Simulation summary

AM05 predicts that calcium metagermanate perovskite (Pnma) has a mean atomic volume of 10 Å³ per atom. When CaGeO3 (Pnma) is measured, the volume is 10.32 Å³/atom (diffraction).